Simulation summary

With PBEsol, we obtain for CeC3O6H3 (R3m) an atomic volume of 10.2 Å³ per atom. Experiment gives CeC3O6H3 (R3m) a volume of 10.49 Å³/atom (296 K, diffraction).

Calculations on Zr2Nb3C2N3 (R3m) with r2SCAN yield an atomic volume of 11.5 Å³ per atom.

With r2SCAN, we obtain for ZnS (zinc monosulfide) (P6_3/mmc) an atomic volume of 16.4 Å³ per atom. When ZnS (16-layer polytype, P63mc) is measured, the volume is 19.78 Å³/atom (diffraction).

Calculations on WZrS3Se (P3m1) ((0001) in-plane biaxial strain of -1.2%) with r²SCAN+D3(BJ) yield an atomic volume of 20.3 Å³ per atom.

Calculations on TiTaN2 (P-6m2) (at 8 GPa) with PET-MAD-S 1.6 (machine-learned potential) yield an atomic volume of 9.8 Å³ per atom.

Calculations on CoAgAl (Pm) (at 2.5 GPa) with PBE yield an atomic volume of 14.2 Å³ per atom.

With GFN1-xTB (tight binding), we obtain for diamond-cubic Ge (Fd-3m) an atomic volume of 24.4 Å³ per atom. As measured, it has a volume of 22.64 Å³/atom (298 K, diffraction).

With TPSS, we obtain for TaNb2CO2 (Cm) (+1.5% axial strain in the [010] direction) an atomic volume of 11.5 Å³ per atom.

With PBE, we obtain for Sm2Fe4Co13 (R3m) an atomic volume of 13.0 Å³ per atom.

Calculations on NaNi4F13 (I-4) with PBE+U yield an atomic volume of 11.3 Å³ per atom.

Calculations on CdS (P63mc) with PBEsol yield an atomic volume of 24.7 Å³ per atom. As measured, CdS (F-43m) has a volume of 24.81 Å³/atom (diffraction).

With LDA, we obtain for Zn2SnGeO6 (R3) an atomic volume of 10.4 Å³ per atom.

With GFN1-xTB (tight binding), we obtain for CrTi2VC4 (C2/m) an atomic volume of 8.6 Å³ per atom.

With LAK, we obtain for ordered In0.5Ga0.5Sb (P3m1) ((10-10) in-plane biaxial strain of -3%) an atomic volume of 32.8 Å³ per atom.

With SevenNet-l3i5 (machine-learned potential), we obtain for SrCd2F6 (P-3m1) an atomic volume of 14.8 Å³ per atom.

Calculations on Ba2ZrTiSe6 (P-3m1) (at 4.5 GPa) with SevenNet-0 (machine-learned potential) yield an atomic volume of 25.2 Å³ per atom.

Calculations on antiperovskite Ca3PbO (Pm-3m) (+2% uniaxial strain along [110]) with AM05 yield an atomic volume of 22.7 Å³ per atom. In experiments on unstrained Ca3PbO (Pm-3m), the volume is 22.77 Å³/atom (diffraction).

Calculations on Mg6GeZnSe8 (C2/m) with PBE yield an atomic volume of 21.0 Å³ per atom.

Calculations on Co3Ni4Fe (P2/m) with PBE yield an atomic volume of 11.0 Å³ per atom.

Calculations on Bi3Fe2NiO9 (C2/m) with PBE+U yield an atomic volume of 12.6 Å³ per atom.

With PBEsol, we obtain for antiperovskite Ti3InC an atomic volume of 14.8 Å³ per atom.

With vdW-DF, we obtain for Co2Pd3Si10 (I4/mmm) (+1.6% biaxial strain in the (001) plane) an atomic volume of 15.9 Å³ per atom.

With PBEsol, we obtain for cubic ZnIn2S4 (Fd-3m) an atomic volume of 21.2 Å³ per atom. As measured, ZnIn2S4 (Fd-3m) has a volume of 21.21 Å³/atom (diffraction).

With PBE, we obtain for NaCl-type magnesium telluride ((001) in-plane biaxial strain of +0.5%) an atomic volume of 27.7 Å³ per atom. Experimentally, unstrained MgTe (P63mc) has a volume of 33.00 Å³/atom (diffraction).

Calculations on GaAlN2 (Cm) (Cm order with 44% unlike pairs) with PBE yield an atomic volume of 11.2 Å³ per atom.

With PET-MAD-S 1.6 (machine-learned potential), we obtain for AgAlTe2O8 (P2/c) an atomic volume of 11.7 Å³ per atom.

With Tersoff (force field), we obtain for 14H-SiC (P3m1) (-0.8% uniaxial strain along [11-20]) an atomic volume of 10.0 Å³ per atom. Measurements on unstrained SiC (P3m1) find a volume of 10.35 Å³/atom (diffraction).

Calculations on HfTiMo2CN3 (P3m1) (+1.2% axial strain in the [1-100] direction) with PET-OMAD-S (machine-learned potential) yield an atomic volume of 10.4 Å³ per atom.

Calculations on MoCoSi4 (R-3m) (at 10 GPa) with PET-OMAD-S (machine-learned potential) yield an atomic volume of 13.2 Å³ per atom.

Calculations on alpha-moly disilicide with PET-OMat-S (machine-learned potential) yield an atomic volume of 13.6 Å³ per atom. As measured, it has a volume of 13.42 Å³/atom (diffraction).

With PBEsol, we obtain for Lu2Pt8GaSb (R3m) (under 5 GPa) an atomic volume of 17.1 Å³ per atom.

Calculations on ordered Sc0.25Al0.75N (P3m1) with PET-OMat-S+D3(BJ) (machine-learned potential) yield an atomic volume of 11.3 Å³ per atom.